Computed values

orthorhombic Hf2TiVO8 in Pmm2, uniaxial [010] strain of +1.6% by PBEsol => electronic DOS in a window of about ±0.4 eV centered on the Fermi energy 0.250 states/eV per atom, spin polarization near the Fermi level 80.48 %, largest on-site spin moment 0.891 μB, energy difference ΔE with respect to the unstrained lattice 2.267 meV atom⁻¹, σ (uniaxial, tension positive) 3.763 GPa
orthorhombic Ta6MoW4Co in Imm2 by HSE06 => electronic DOS in a window of about ±0.4 eV centered on the Fermi energy 0.472 states/eV per atom
tetragonal TiFe4Al8 in I4/mmm, at p = 5 GPa by r2SCAN (remark: doubtful) => electronic DOS in a window of about ±0.4 eV centered on the Fermi energy 0.437 states/eV per atom, spin polarization near the Fermi level -25.42 %, isotropic shear modulus μ (Hill approximation) 100.4 GPa, E_VRH 246.0 GPa, c11 328.7 GPa, c12 57.53 GPa
trigonal VPtS3Se in P3m1, AFM, alternating (10-10) planes by TM => electronic DOS in a window of about ±0.4 eV centered on the Fermi energy 0.420 states/eV per atom, largest on-site spin moment 1.052 μB
monoclinic Zr4TiCrN6 in C2/m by r2SCAN => electronic DOS in a window of about ±0.4 eV centered on the Fermi energy 0.291 states/eV per atom, spin polarization near the Fermi level -12.26 %, largest on-site spin moment 1.821 μB
tetragonal DyMoO4 in I4_1/amd by r2SCAN => electronic DOS in a window of about ±0.4 eV centered on the Fermi energy 0.828 states/eV per atom, spin polarization near the Fermi level -17.51 %, largest on-site spin moment 4.639 μB
monoclinic Bi6GeTe3Se2 in C2/m by HISS => electronic DOS in a window of about ±0.4 eV centered on the Fermi energy 0.452 states/eV per atom
CuAl2O4 in Fd-3m by TPSS => electronic DOS in a window of about ±0.4 eV centered on the Fermi energy 0.448 states/eV per atom, spin polarization near the Fermi level -84.04 %, largest on-site spin moment 0.652 μB
trigonal IrCoCu2Al6 in P-3m1, ordered P-3m1 structure with 33% unlike-atom pairs by HSEsol => electronic DOS in a window of about ±0.4 eV centered on the Fermi energy 0.206 states/eV per atom
hexagonal ordered GaSb0.5As0.5 in P-6m2 by PBEsol => electronic DOS in a window of about ±0.4 eV centered on the Fermi energy 0.439 states/eV per atom
orthorhombic Zr2PtNiSi4 in Cmc2_1 by PBEsol => electronic DOS in a window of about ±0.4 eV centered on the Fermi energy 0.483 states/eV per atom
tetragonal Ti2MnFe in P4/mmm, ordered P4/mmm structure with 33% unlike-atom pairs by PBEsol => electronic DOS in a window of about ±0.4 eV centered on the Fermi energy 0.789 states/eV per atom, spin polarization near the Fermi level -27.38 %, largest on-site spin moment 0.642 μB, MAE per atom (> 0 for easy axis) 0.014 meV atom⁻¹, MAE per unit volume (positive for easy-axis anisotropy) 0.174 MJ/m³, orbital magnetic moment μ_L of the most magnetic species 0.014 μB
tetragonal MnGe2 in P4/mmm, AFM, alternating (001) planes by r2SCAN => electronic DOS in a window of about ±0.4 eV centered on the Fermi energy 0.445 states/eV per atom, largest on-site spin moment 3.193 μB, E − E_FM (FM-initialized reference) 14.47 meV per Mn atom
monoclinic SrPdIn3Ga in Cm, uniaxial [010] strain of -1.5% by HSE06 => electronic DOS in a window of about ±0.4 eV centered on the Fermi energy 0.334 states/eV per atom, energy difference ΔE with respect to the unstrained lattice 1.435 meV atom⁻¹, σ (uniaxial, tension positive) -1.122 GPa
thiospinel nickel cobalt sulfide, biaxially strained by -3% in the (001) plane, cell otherwise fixed by r2SCAN => electronic DOS in a window of about ±0.4 eV centered on the Fermi energy 0.472 states/eV per atom, energy difference ΔE with respect to the unstrained lattice 28.47 meV atom⁻¹, ⟨σ_∥⟩ (tension positive) -11.09 GPa
triclinic Zr3GeP in P1, ordered Cm structure with 38% unlike-atom pairs by r2SCAN => electronic DOS in a window of about ±0.4 eV centered on the Fermi energy 0.545 states/eV per atom, ΔE vs. Cmcm order 107.8 meV atom⁻¹
rhombohedral Ge3Si6C5 in R3m, at p = 3 GPa by LDA => electronic DOS in a window of about ±0.4 eV centered on the Fermi energy 0.249 states/eV per atom
Cr4AgZnTe8 in F-43m by HSE06 => electronic DOS in a window of about ±0.4 eV centered on the Fermi energy 0.220 states/eV per atom, spin polarization near the Fermi level 18.25 %, largest on-site spin moment 3.388 μB
trigonal Cr4TiSe8 in P-3m1 by LDA => electronic DOS in a window of about ±0.4 eV centered on the Fermi energy 0.577 states/eV per atom, spin polarization near the Fermi level 33.74 %, largest on-site spin moment 2.579 μB
orthorhombic Mn3Sn2 in Pnma by r2SCAN => electronic DOS in a window of about ±0.4 eV centered on the Fermi energy 0.615 states/eV per atom, spin polarization near the Fermi level -32.10 %, largest on-site spin moment 3.323 μB; vs measured: ordered moment 3 μB (powder, for Mn, neutron diffraction at low temperature)
hexagonal LaIr2In9 in P6/mmm by vdW-DF-cx => electronic DOS in a window of about ±0.4 eV centered on the Fermi energy 0.462 states/eV per atom
4Ha-tantalum diselenide by r2SCAN+rVV10 => electronic DOS in a window of about ±0.4 eV centered on the Fermi energy 0.636 states/eV per atom
monoclinic Mo2WVSe5Te3 in Pm, at p = 1.5 GPa by optB88-vdW (remark: doubtful: the average over energy may be far from the value at the Fermi level itself, and can even change the other way) => electronic DOS in a window of about ±0.4 eV centered on the Fermi energy 0.410 states/eV per atom
tetragonal Co3P (tricobalt phosphide) in I-4 by r2SCAN => electronic DOS in a window of about ±0.4 eV centered on the Fermi energy 0.724 states/eV per atom, spin polarization near the Fermi level -55.65 %, largest on-site spin moment 1.824 μB
trigonal CoNi4Ru2Al4 in P3m1, strained +2.25% in shear between [11-20] and [1-100] by HSE06 => electronic DOS in a window of about ±0.4 eV centered on the Fermi energy 0.278 states/eV per atom, spin polarization near the Fermi level -4.08 %, largest on-site spin moment 1.598 μB
monoclinic Ti2AsPSe8 in C2/m, biaxial ε_∥ = -3.6%, (001) plane by r2SCAN+D3(BJ) => electronic DOS in a window of about ±0.4 eV centered on the Fermi energy 0.316 states/eV per atom, energy difference ΔE with respect to the unstrained lattice 15.96 meV atom⁻¹, ⟨σ_∥⟩ (tension positive) -3.512 GPa
monoclinic AuCrTe2 in Cm by r2SCAN (remark: not the ground state) => electronic DOS in a window of about ±0.4 eV centered on the Fermi energy 0.314 states/eV per atom, largest on-site spin moment 3.371 μB
monoclinic ZrNbCu2Sn4 in Cm, at p = 16 GPa by HSE06 => electronic DOS in a window of about ±0.4 eV centered on the Fermi energy 0.224 states/eV per atom
orthorhombic Au8In2SnPbSb4 in Cmmm, strained +3% in shear between [100] and [010] by OFR2 => electronic DOS in a window of about ±0.4 eV centered on the Fermi energy 0.435 states/eV per atom
Ti2FeIr2PdZnGa in I212121, -2.4% uniaxial strain along [100] by PBEsol => electronic DOS in a window of about ±0.4 eV centered on the Fermi energy 0.378 states/eV per atom, spin polarization near the Fermi level -1.62 %, largest on-site spin moment 0.535 μB, energy difference ΔE with respect to the unstrained lattice 5.731 meV atom⁻¹, σ (uniaxial, tension positive) -5.665 GPa
hexagonal VCo3 in P6_3/mmc, biaxial ε_∥ = -1%, (10-10) plane by HSE06 => electronic DOS in a window of about ±0.4 eV centered on the Fermi energy 0.329 states/eV per atom, energy difference ΔE with respect to the unstrained lattice 4.053 meV atom⁻¹, ⟨σ_∥⟩ (tension positive) -6.335 GPa
orthorhombic CoRuNi2 in Pmm2, Pmm2 configuration by BEEF-vdW => electronic DOS in a window of about ±0.4 eV centered on the Fermi energy 1.391 states/eV per atom, spin polarization near the Fermi level -25.17 %, largest on-site spin moment 1.555 μB